Crystal & Space group & Case & Functional & Remark & Result & experimental value \\
\hline
Mg4STe3 & Cm & +2% biaxial strain in the (001) plane, other dimensions held & DFT-PBEsol & - & calculated bandgap 1.73 eV & - \\
Pd2Co2Sr3BaN2 & Fmmm & +1% equibiaxial strain in (010), other strain components zero & DFT (r2SCAN) & - & average distance from each atom to its closest neighbor 2.449 Å; d_min(Ba–first shell) 2.852 Å; distance from Ba to its farthest first-shell neighbor 2.852 Å & - \\
Pt4Ir & I4/m & - & hybrid DFT (HSE06) & - & formation energy per atom 0.05 eV atom⁻¹ & - \\
BSi2Bi & I-42d & - & M11-L & - & density of states N(E) averaged over approximately EF ± 0.2 eV 0.064 states/eV per atom & - \\
SnAu2Zn & Pm & - & SevenNet-l3i5 (machine-learned potential) & doubtful: it relaxed to a cell whose proportions differ from the given one's by over 8% & bulk modulus 73 GPa & - \\
ordered Si0.5Ge0.5O2 & Cc & - & hybrid DFT (HSE06) & doubtful: two programs disagree under PBEsol & average distance from each atom to its closest neighbor 1.636 Å; mean nearest-neighbour (NN) distance of germanium for a coordination number of 4 1.730 Å; mean nearest-neighbour (NN) distance of silicon for a coordination number of 4 1.617 Å & - \\
PdSb2 & Pnnm & ε_[010] = +2.4%, uniaxial & DFT (r2SCAN) & - & wavenumber of the lowest-lying optical phonon at the Brillouin zone centre (negative if imaginary) 72.84 cm^-1 & - \\
SnZnMg & P63mc & - & DFT (r2SCAN) & - & ρ(300 K) 29.0 micro-ohm cm & - \\
KNi2Se2 & I4/mmm & at 4 GPa & hybrid DFT (HSE06) & doubtful: it relaxed to a cell whose proportions differ from the given one's by over 8% & calculated bandgap 0.00 eV & KNi2Se2 (I4/mmm) at ambient pressure: band gap 0 eV (a metal, no gap) \\
LuTaO4 & Cmc21 & on the lattice of LaTaO4 & hybrid DFT (HSE06) & - & calculated bandgap 5.03 eV & - \\
Al6Cu2NbTi3 & R3m & - & hybrid DFT (HSE06) & - & calculated bandgap 0.00 eV & - \\
Sr3CaBr8 & I4/mmm & - & HSE12s & - & calculated bandgap 5.29 eV & - \\
CsCl-type RhTi & - & - & MACE-MPA-0 (machine-learned potential) & - & formation energy per atom -0.73 eV atom⁻¹ & RhTi (phase not stated): formation enthalpy -143 kJ/mol, or -0.741 eV/atom (calorimetry at 1400 K, high-temperature mixing calorimetry) \\
BaAg2MoS4 & I222 & - & DFT-PBEsol & not the ground state; without LO-TO splitting & highest phonon wavenumber at q = 0 (without LO–TO splitting) 386 cm^-1 & - \\
MgLa2GeO6 & R-3 & at 10 GPa & DFT (LDA) & - & V/N 10.8 Å^3/atom & - \\
SnPtPd2 & P4/mmm & - & MACE-MPA-0 (machine-learned potential) & - & single-crystal elastic constant C44 68.17 GPa; ν_VRH 0.347; polycrystalline longitudinal elastic wave velocity vl 4.263 km s⁻¹; transverse wave speed cT in a polycrystalline solid 2.064 km s⁻¹; θD from the mean sound velocity 270.3 K & - \\
ZnMg4S4Se & R3m & - & DFT-PBEsol & - & wavenumber of the lowest-lying optical phonon at the Brillouin zone centre (negative if imaginary) 38.96 cm^-1; average ε∞ 4.691; static refractive index n(0) averaged over directions 2.166; birefringence Δn (ne − no) -0.053 & - \\
HfCo2Si2 & I4/mmm & at 2 GPa & DFT-PBEsol & - & cell parameter a 3.677 Å; length of lattice vector c 9.494 Å; ρ 9.121 g/cc; average distance from each atom to its closest neighbor 2.335 Å; d_min(Co–first shell) 2.208 Å; distance from Co to its farthest first-shell neighbor 2.208 Å & - \\
AlGa3N3Sb & P3m1 & - & hybrid DFT (HSE06) & - & density of states N(E) averaged over approximately EF ± 0.2 eV 0.122 states/eV per atom & - \\
GaZn2LiO4 & I-42m & - & DFT (r2SCAN) & - & hole effective mass mh* harmonically averaged over directions 0.868 mₑ & - \\
B3 BeSe & - & biaxial ε∥ = +1.2%, (111) plane & CAM-B3LYP & - & V/N 17.4 Å^3/atom & - \\
HgSrF4 & P4/nmm & 2/2 SL & DFT-PBEsol & - & V/N 15.1 Å^3/atom & - \\
PbMnSr2Te4 & P2/m & - & DFT (r2SCAN) & doubtful & conduction-band effective mass 0.57 mₑ & - \\
Zr2HfN3 & P-6m2 & - & DFT-PBEsol & - & formation energy per atom -1.88 eV atom⁻¹ & - \\
Mg2RaTeS2 & Immm & at the lattice parameters of RaMg2SeS2 & DFT (r2SCAN) & - & low-frequency dielectric constant 14.9 & - \\
Zr5TiSn2 & I4/mmm & +3% shear strain between [001] and [110] & LAK & - & density of states N(E) averaged over approximately EF ± 0.2 eV 1.064 states/eV per atom; strain energy 5.150 meV/atom; τ_shear 2.418 GPa & - \\
CdCsP & P4/nmm & - & r²SCAN+SOC & doubtful: it includes the strain energy of another functional's geometry & formation energy per atom -0.47 eV atom⁻¹ & - \\
PtBaAs2 & P2/m & - & hybrid DFT (HSE06) & - & calculated bandgap 0.00 eV & - \\
MgSiF6 & Fm-3m & - & DFT-PBEsol & without LO-TO splitting & highest phonon wavenumber at q = 0 (without LO–TO splitting) 720 cm^-1 & - \\
LaTi2PdAu & I4mm & - & MACE-MPA-0 (machine-learned potential) & - & bulk modulus 94 GPa & - \\
Ir2RuNb & P4/mmm & - & hybrid DFT (HSE06) & - & V/N 14.5 Å^3/atom & - \\
BeHgS2 & Pmc21 & - & PET-MAD-S 1.6 (machine-learned potential) & - & V/N 19.4 Å^3/atom & - \\